DFT results

With OFR2, we obtain for LaAlSiO5 (C2/c) an average volume per atom of 11 A^3/atom. With PET-MAD-S 1.6 (machine-learned potential), we obtain for Ba3RaTe4 (Pm-3m) an average volume per atom of 45 A^3/atom. With DFT-r2SCAN, we obtain for SrS6 (C2/c) (remark: doubtful) an average volume per atom of 27 A^3/atom. Calculations on UCuAs2 (P4/nmm) with DFT-PBEsol yield an average volume per atom of 18 A^3/atom. Measurements on LaTe (Fm-3m) find a volume of 33.11 Å³/atom (diffraction). Calculations on rock-salt lanthanum monotelluride (Fm-3m) with DFT-r2SCAN yield an average volume per atom of 34 A^3/atom. Calculations on Hf2Fe2IrRhAlIn (I212121) with DFT-r2SCAN yield an average volume per atom of 15 A^3/atom. Calculations on MgSc3In (Cmcm) with PET-MAD-S 1.6 (machine-learned potential) yield an average volume per atom of 23 A^3/atom. Calculations on ScNbFeSi2 (C2/m) with MACE-MPA-0 (machine-learned potential) yield an average volume per atom of 15 A^3/atom.